Computed values

compound  symmetry  system  measured  theory  remark  result
NaAgClBr  R3m, rhombohedral  -  -  HSE06@PBE  -  theoretical energy band gap 3.62 eV
BaCdOS  Cmcm, orthorhombic  -  -  GGA-PBEsol  without LO-TO splitting  highest phonon wavenumber at q = 0 (without LO–TO splitting) 551 cm⁻¹
CsCl-type TlBr  Pm-3m  -  volume = 31.52 Å³/atom (diffraction)  MS2  -  V/N 30.9 A^3/atom
GaAlSb2  Cm, monoclinic  -  -  PET-OMAD-S (machine-learned potential)  -  bulk modulus B 57 GPa
CrSe2  -  two-dimensional crystal  -  GGA-PBE  -  workfunction 5.52 eV
PbSnCl4  -  two-dimensional crystal, uniaxial Δa/a_0 = +2%, with a the shortest lattice vector  -  GGA-PBE  -  cell parameter a 4.425 Å; lattice parameter b 7.470 Å; mean distance to the closest neighbouring atom 2.901 Å; thickness t measured between outermost atomic centres 2.957 Å; shortest Sn–neighbor distance in the first coordination shell 2.885 Å; first-shell Sn bond distance (max.) 2.910 Å
KYOS  Pmm2, orthorhombic  -  -  LAK  -  E_f -2.35 eV/atom
SrPbZrTiO6  P4mm, tetragonal  uniaxial [001] strain of -1.5%  -  MACE-MPA-0 (machine-learned potential)  -  strain energy E_s 0.769 meV/atom; uniaxial stress (+ tensile, − compressive) -1.281 GPa
WMoSSe3  P3m1, trigonal  uniaxial [11-20] strain of +0.8%  -  GFN1-xTB (tight binding)  -  V/N 18.9 A^3/atom
W2TeO9  Cmmm, orthorhombic  -  -  r²SCAN  doubtful: it includes the strain energy of another functional's geometry  E_f -1.80 eV/atom
Ga2Al3N5  R3m, rhombohedral  under +4.5% shear between [11-20] and [1-100]  Ga2Al3N5 (alloy, P63mc): band gap = 5.0 eV (film, 10 K, band-edge photoluminescence peak)  GGA-PBEsol  -  theoretical minimum vertical band gap 2.642 eV
MnFe2Co2Ni7  P-4m2, tetragonal  -  -  MEAM (force field)  -  V/N 11.3 A^3/atom
TaNbO5  I4mm, tetragonal  -  -  GGA-PBE  -  V/N 19.2 A^3/atom
wurtzite CdSe  -  -  bulk modulus = 53.2 GPa (ultrasonics)  PBE+D3(BJ)  -  bulk modulus B 50 GPa
CrBi2SnO6  R3, rhombohedral  -  -  GGA-PBEsol  -  V/N 13.1 A^3/atom
As2Se3  -  sheet  -  GGA-PBEsol  -  EA 4.66 eV